{"formula": "SrP2", "sg": "P21/c, #14", "xc": "DD-r2SCANH", "theoretical widest gap near the Fermi level [eV]": 1.612, "theoretical gap between filled and empty levels [eV]": 1.612, "experiment": "band gap 1.3 eV (UV-vis spectroscopy)"}
{"formula": "Cd3PbS4", "sg": "Pm, #6", "xc": "DD-r2SCANH", "theoretical widest gap near the Fermi level [eV]": 2.235, "theoretical gap between filled and empty levels [eV]": 2.235}
{"formula": "CsCOF3", "sg": "P21/c", "case": "neutral F vacancy (2-fold site), 24-atom cell", "xc": "DD-r2SCANH", "theoretical widest gap near the Fermi level [eV]": 7.293, "theoretical gap between filled and empty levels [eV]": 7.293, "net spin moment of the cell [μB]": 1, "largest spin moment on one atom [μB]": 0.364}
{"formula": "Ag3PO4", "sg": "R3c, #161", "case": "arsenic-on-phosphorus substitution, 1/8 substitution", "xc": "r2SCAN0", "theoretical widest gap near the Fermi level [eV]": 2.975, "theoretical gap between filled and empty levels [eV]": 2.975}